We ran HSE06 on ferroelectric KH₂AsO₄ and found that its magnetic moment is 0.0 μB per atom. When Mn₂MgAs₂ [P3̄m1] is calculated with r2SCAN, the formation energy is -0.6 eV per atom. When Hf₂UB₆ [P6/mmm] is calculated with PBE, the magnetic moment is 0.0 μB per atom. We ran r2SCAN on HeK₄ZnAs₂ [R3̄m] and found that its formation energy is -0.5 eV per atom. When W₂PbO₇ [I4/mmm] is calculated with r2SCAN, the magnetic moment is 0.0 μB per atom. We ran r2SCAN on KBF₄ [I4̄] and found that its computed least direct gap is 9.39 eV. We ran r2SCAN on Na₂MnSO₄F₂ [P1̄] (element: Na) and found that its energy above rivals once emptied of Na is 35 meV per atom. When PtLaSb [P4/nmm] is calculated with PBE, the magnetic moment is 0.0 μB per atom. We ran HSE06 on SrRaCs₂I₆ [P2₁/c] and found that its computed band gap is 5.0 eV. When ZrLa₂CaO₆ [R3] (temperature: 300) is calculated with Boltzmann equation in PET-MAD, on a structure that the potential relaxed and DFT didn't, the mean lattice thermal conductivity at 300 K by the Boltzmann equation in a learned potential is 4.67 W/(m K), the lattice thermal conductivity in its best direction at 300 K by the Boltzmann equation in a learned potential is 5.36 W/(m K), the lattice thermal conductivity in its worst direction at 300 K by the Boltzmann equation in a learned potential is 3.29 W/(m K), the ratio of the best direction's lattice thermal conductivity to the worst's at 300 K by the Boltzmann equation in a learned potential is 1.63, the mean lattice thermal conductivity with one isotope of each element at 300 K by the Boltzmann equation in a learned potential is 4.67 W/(m K) and the mean width of the phonons, as a share of their frequency, at 300 K by the Boltzmann equation in a learned potential is 3.1 %. We ran r2SCAN on NaGeTaO₅ [C2/c] and found that its computed least direct gap is 4.06 eV. When Cu₂CeK₂S₄ [C2/m] is calculated with r2SCAN, the density is 3.88 g/cm³, the energy above competing phases is -10 meV/atom and the cohesive energy is 4.19 eV/atom. When Ag₃PS₄ [Pmn2₁] is calculated with r2SCAN+rVV10, the shear modulus is 14 GPa and the Young's modulus is 40 GPa. When ZnCo [Pm3̄m] is calculated with PBE, the volume is 12 Å³ per atom. We ran r2SCAN+rVV10 on ZnTl₄Rb₄Te₅ [I4̄] and found that its volume is 42 Å³ per atom. We ran r2SCAN on Na3Fe5O8 [P-4] and found that its density is 3.89 g/cm³, its energy above competing phases is 68 meV/atom and its cohesive energy is 4.72 eV/atom. We ran HSE06 on chalcopyrite-type CuPN₂ and found that its computed least direct gap is 3.72 eV, its density is 5.30 g/cm³ and its energy above competing phases is -13 meV/atom. We ran r2SCAN+U on BaCoO3 [Pbcm] and found that its volume is 15 Å³ per atom. As measured, BaCoO3 (P-6m2) has a volume of 13.11 Å³/atom (diffraction). We ran GW (G₀W₀@r2SCAN) on Cs₂AlH₆B [Cmcm] (start: r²SCAN) and found that its computed band gap is 2.0 eV. We ran HSEsol on AgBaAs [P6₃/mmc] and found that its computed least direct gap is 0.67 eV, its density is 6.60 g/cm³ and its energy above competing phases is -100 meV/atom. We ran r2SCAN on CsNpO4 [Pbam] (no spin) and found that its density is 6.38 g/cm³ and its cohesive energy is 5.36 eV/atom. We ran r2SCAN on PaP₂ [C2/m] and found that its density is 7.58 g/cm³, its energy above competing phases is 248 meV/atom, its cohesive energy is 5.30 eV/atom and its states at Fermi level is 0.68 per eV per atom. When paraelectric SbSI [Pnma] is calculated with optB86b-vdW, the density is 5.22 g/cm³ and the energy above competing phases is -34 meV/atom. In experiments on it, the density is 5.33 g/cm³ (308 K, X-ray). When Ni₂TiMgH₆ [Amm2] is calculated with r2SCAN (remark: the magnetic order is undecided), the largest atomic moment is 0.28 μB, the magnetisation is 0.11 T, the size of the spin polarisation at Fermi level is 24 % and the lead of parallel spins over the best other order is 3 meV per magnetic atom.